r2SCAN+U+rVV10 run on F7 Ni1 Zr1 (space group Cc, #9) finished: atomic volume = 12 Å3/atom
r2SCAN+rVV10 run on As3 Au1 Si1 Sn2 (space group Cm, #8) finished: atomic volume = 25 Å3/atom
DFT-r2SCAN run on B3 Fe1 (space group C2/m, #12) finished: atomic volume = 8 Å3/atom
r2SCAN+rVV10 run on Al1 N1 O4 (space group Pmn2₁, #31), spin polarization neglected finished: atomic volume = 11 Å3/atom
DFT-r2SCAN run on Mo1 N5 W2 (space group P31m, #157) finished: atomic volume = 10 Å3/atom
DFT-r2SCAN run on C1 Cr2 Re1 (space group R-3m, #166), spin polarization neglected finished: atomic volume = 11 Å3/atom
r2SCANh run on strontium dicarbide-II (space group C2/c, #15) finished: atomic volume = 19 Å3/atom; vs experiment: volume 19.25 Å³/atom (diffraction)
DFT-r2SCAN run on Co2 N3 Nb1 Sr1 (space group P1, #1) finished: atomic volume = 13 Å3/atom